{"formula": "SnGe3Se2Te2", "sg": "R3m", "case": "-2.25% uniaxial strain along [1-100], other dimensions held", "xc": "hybrid DFT (HSE06)", "calculated minimum direct energy gap [eV]": 0.650}
{"formula": "keatite (O2Si)", "case": "-1.5% uniaxial strain along [001]", "xc": "DFT (PBEsol)", "calculated minimum direct energy gap [eV]": 5.621, "experiment": "unstrained O2Si (P42/mnm): optical gap = 8.75 eV (single crystal, 290 K, optical absorption threshold)"}